At the PBEsol level, FeCo₂Ga₃ (P4/mmm, no. 123) shows a magnetization M of 0.0 μB per atom.
Experiment gives CuTi2Sb3 (P-4m2) a = 3.924, c = 8.645 Å (diffraction). According to r2SCAN, CuTi₂Sb₃ (P4̄m2, no. 115) has a D_calc of 7.348 g/cm³, an average distance from each atom to its closest neighbor of 2.781 angstrom, a lattice parameter a of 3.790 angstrom, a lattice parameter c of 8.252 angstrom and an average Ti-site bond length (9 nearest neighbors) of 2.872 angstrom.